First-principles data

Task: estimate the HSE result for monoclinic As2SSe2 (space group Cm).
Answer: calculated direct band gap 0.88 eV

Q: What does GGA-PBEsol give for rhombohedral AlBBaO4 (space group R3)?
A: The calculated direct band gap is 4.50 eV.

Task: estimate the HSEsol result for monoclinic Cs2NaP7 (space group Cm).
Answer: calculated direct band gap 2.76 eV, density 2.90 g/cm³ and decomposition energy (negative if stable) 39 meV atom⁻¹

Task: estimate the r2SCAN+rVV10 result for rhombohedral I6LaTi (space group R3).
Answer: calculated direct band gap 0.61 eV

Task: estimate the r2SCAN+rVV10 result for zinc-blende BP (space group F-43m).
Answer: calculated direct band gap 3.60 eV
Experiment gives BP (F-43m) a smallest direct gap of 4.25 eV (film, photo- and electroreflectance).

Q: What does HSE give for monoclinic CaMgO6Rb3Sb (space group C2)?
A: The calculated direct band gap is 4.62 eV.

Q: What does HSE give for trigonal CdF6Pb2 (space group P-3m1)?
A: The calculated direct band gap is 5.55 eV, the density is 7.32 g/cm³ and the decomposition energy (negative if stable) is 18 meV atom⁻¹.

Q: What does HSE give for monoclinic BeLiN (space group P2_1/c)?
A: The calculated direct band gap is 4.15 eV.

Q: What does HSE give for orthorhombic Cs3InSn4 (space group Cmc2_1)?
A: The calculated direct band gap is 1.23 eV.

Task: estimate the HSE result for tetragonal H4PdRb2 (space group P4_2/mnm).
Answer: calculated direct band gap 4.33 eV

Task: estimate the r2SCAN+U result for monoclinic NiO4Zn3 (space group Cm).
Answer: calculated direct band gap 0.97 eV

Q: What does HSE give for orthorhombic As2Ca2Hg (space group Cmc2_1)?
A: The calculated direct band gap is 0.88 eV, the density is 5.61 g/cm³ and the decomposition energy (negative if stable) is -8 meV atom⁻¹.